Co2 Fe5 Ni5 (C2/m, No. 12) by optPBE-vdW (remark: doubtful: it includes the strain energy of another functional's geometry) -> formation energy 0.00 eV per atom
Co4CuAl3 (R-3m) by r2SCAN -> formation energy -0.32 eV per atom
beta-CrPO4, collinear AFM, moments changing sign from one (110) plane to the next by optB88-vdW (remark: doubtful: it includes the strain energy of another functional's geometry) -> energy relative to the ferromagnetic start -8.08 meV per Cr atom
Cu4 Fr3 Rb1 (Pmmm, No. 47), with the lattice vectors of Fr3RbAu4 by HSE06 -> calculated band gap 0.00 eV
C2H2N2S (Pnma, No. 62) by HSE06+BSE -> binding energy of the lowest direct exciton 2.338 eV, energy of the lowest bright exciton 2.321 eV
Au1 F6 Ga1 Na2 (C2/m, No. 12), (100) plane strained biaxially by -0.5% by r2SCAN -> energy relative to the unstrained cell 0.312 meV/atom, mean in-plane stress, positive in tension -0.279 GPa
β-SnSe (Cmcm, No. 63), under 0.5 GPa by LDA (remark: doubtful: the gap is so narrow that the bands may be crossed or inverted) -> calculated band gap 0.04 eV; vs experimental value: SnSe (orthorhombic GeS type, Pnma) at ambient pressure: band gap 0.9 eV
As2 Hf3 Sb2 Zr1 (P-3m1, No. 164), (10-10) plane strained biaxially by +3% by r2SCAN -> lattice constant c 27.17 Å, density 9.415 g/cm³, mean distance to the nearest neighbour 2.732 Å, shortest distance from Sb to its first shell of neighbours 2.944 Å, longest distance from Sb to its first shell of neighbours 3.014 Å, strain normal to the (10-10) plane -2.736 %
β-Li3N (P63/mmc), +1.5% shear strain between [11-20] and [1-100] by HSE06+BSE -> refractive index at 589 nm with excitons 2.579; vs experimental value: unstrained Li3N (P6/mmm): refractive index 2.12 (at 589 nm, only one index listed)
Ba3 N3 Si1 (R-3, No. 148) by PBEsol0 -> calculated smallest direct gap 1.068 eV
C5 Ta4 Ti1 (R-3m, No. 166) by r2SCAN+rVV10 (remark: doubtful: it includes the strain energy of another functional's geometry) -> formation energy -0.84 eV per atom
B2 Cd1 O4 (I4/m, No. 87), uniaxial strain ε = -1.2% along [001] by DD-RSH-CAM -> calculated band gap 6.22 eV